Calculated properties

formula; symmetry; system; method; remark; result; measured
HfZrS2Se2; P-3m1; +3% strain along the [1-100] axis, no transverse cell relaxation; HSE06@PBE; -; calculated minimum direct band gap 1.600 eV; -
TlInClBr; P4mm; +2% uniaxial strain along [001]; GGA-PBE; -; calculated minimum direct band gap 1.843 eV; -
RbLiTa2O6; Pmm2; +1% uniaxial deformation along [100]; PET-OMAD-S (machine-learned potential); -; atomic volume 12.8 A^3/atom; -
SnSi3C2Ge2; P3m1; -; PET-OMat-S (machine-learned potential); doubtful: it includes the strain energy of another functional's geometry; E_form 0.20 eV per atom; -
In4Ga3Sb7; R3m; R3m ordered phase, 43% dissimilar pairs; GGA-PBEsol; -; E_rel (reference: R3m ordering, 29% unlike pairs) 0.564 meV/atom; -
SiGe5N8; Pm; -0.75% uniaxial deformation along [001]; HSE06@PBE; -; calculated band gap 4.08 eV; -
diantimony tritelluride; R-3m; under biaxial strain of +1% in the (0001) plane; PBE+D3(BJ); -; atomic volume 31.8 A^3/atom; unstrained Sb2Te3 (R-3m): volume = 31.97 Å³/atom (302 K, diffraction)
WMoS2Te2; P-6m2; -; r2SCAN+rVV10; without LO-TO splitting; highest Γ-point phonon frequency 437 cm^-1; -
tetragonal barium dioxide; I4/mmm; -; r2SCAN meta-GGA; doubtful; unit-cell parameter c 6.858 angstrom; a = 3.807, c = 6.83 Å
LiTi3S6; P-3m1; under biaxial strain of +1% in the (0001) plane; GFN1-xTB (tight binding); doubtful: it relaxed to a cell whose proportions differ from the given one's by over 8%; "DOS within ~0.2 eV of EF 1.176 states/eV per atom; strain energy per atom 1.346 meV/atom; average in-plane normal stress (+ tensile, − compressive) 1.130 GPa"; -
NiAs-type platinum monobismuthide; -; -; GGA-PBE; -; "DOS within ~0.2 eV of EF 0.502 states/eV per atom; Fermi-surface average of vF 8.457 10⁵ m/s; isotropically averaged Drude plasma energy 6.978 eV; ab-plane unscreened plasma frequency 7.256 eV; free-carrier plasma energy in the c direction 6.386 eV; directionally averaged resistivity–mean free path product 9.986 10⁻¹⁶ Ω m²"; -
4H-carborundum; P6_3mc; +1% uniaxial deformation along [0001]; GGA-PBEsol; -; "lowest zone-center optical phonon frequency (negative if imaginary) 188.5 cm^-1; one-third of the trace of the high-frequency dielectric tensor 7.208"; unstrained SiC (4-layer polytype, P63mc): electronic permittivity = 6.78 (along c, fit to measured refractive indices)
InSnO3Br; Pmmm; -; MACE-MPA-0 (machine-learned potential); -; bulk modulus B0 97 GPa; -
diphosphorus triselenide; P2_1/c; +2.4% strain along the [100] axis, no transverse cell relaxation; PBE+D3(BJ); -; "average distance from each atom to its closest neighbor 2.304 angstrom; distance from phosphorus to the closest atom in its first coordination shell 2.294 angstrom; maximum first-shell P–neighbour separation r_max 2.354 angstrom"; -
InBCO; -; atomically thin sheet; AM05; doubtful; IP 7.17 eV; -
IrO2; P42/mnm; -; PET-OMAD-S (machine-learned potential); -; atomic volume 10.5 A^3/atom; volume = 10.68 Å³/atom (diffraction)
anti-CdCl2-type dicesium oxide; -; (0001) biaxial strain, ε∥ = +2.4%, ε⊥ = 0; GGA-PBEsol; -; "lowest zone-center optical phonon frequency (negative if imaginary) 49.04 cm^-1; one-third of the trace of the high-frequency dielectric tensor 4.467; direction-averaged n(0) 2.114"; -
Ag9InSbBi; P3m1; -; PET-OMAD-S (machine-learned potential); without LO-TO splitting; highest Γ-point phonon frequency 145 cm^-1; -
BaSrHfZrO6; P4/nmm; -; GGA-PBEsol; -; "density 6.890 g/cm³; average distance from each atom to its closest neighbor 2.240 angstrom; a-axis length 5.861 angstrom; unit-cell parameter c 8.289 angstrom"; -
SnGeSb2Te5; R3m; -; r2SCAN+rVV10; -; calculated band gap 0.00 eV; -
NbV2MoS6; R3; under biaxial strain of +0.5% in the (0001) plane; GGA-PBEsol; -; strain perpendicular to the (0001) plane -0.561 %; -
Pt3Cu3Al2; R-3m; -; GGA-PBEsol; -; E_form -0.50 eV per atom; -
PdNi; R-3m; -; revTPSS; -; total magnetic moment per atom 0.54 μ_B/atom; -
hafnium zirconate; P-4m2; -; PET-OMat-S (machine-learned potential); -; atomic volume 11.4 A^3/atom; -
TaSiCSn; P3m1; -; rVV10; -; E_form 0.58 eV per atom; -
Cd2SSe; P3m1; -4.5% biaxial strain in the (0001) plane, other dimensions held; MACE-MPA-0 (machine-learned potential); -; "strain energy per atom 39.39 meV/atom; average in-plane normal stress (+ tensile, − compressive) -5.465 GPa"; -
ZrRuN2; R-3m; +1% biaxial strain in the (0001) plane; PET-OMAD-S+D3(BJ) (machine-learned potential); -; atomic volume 10.3 A^3/atom; -
Cs3YBr6; Fm-3m; at a pressure of 6 GPa; r2SCAN meta-GGA; -; conduction-band effective mass 0.73 m₀; -
Mg4HfSiO8; C2/m; at a pressure of 4 GPa; r2SCAN meta-GGA; doubtful; hole effective mass mh* harmonically averaged over directions 3.225 m₀; -
WMoO6; -; sheet, +1.2% uniaxial strain along a shortest lattice vector; GGA-PBEsol; -; calculated minimum direct band gap 2.050 eV; -
Lu2RhCoC2; Pmmm; (100) biaxial strain, ε∥ = +1.5%, ε⊥ = 0; GGA-PBEsol; -; "average distance from each atom to its closest neighbor 2.043 angstrom; distance from lutetium to the closest atom in its first coordination shell 2.437 angstrom; maximum first-shell Lu–neighbour separation r_max 2.494 angstrom"; -
potassium strontium orthovanadate; Pnma; -; PET-OMAD-S (machine-learned potential); -; atomic volume 15.2 A^3/atom; volume = 15.30 Å³/atom (diffraction)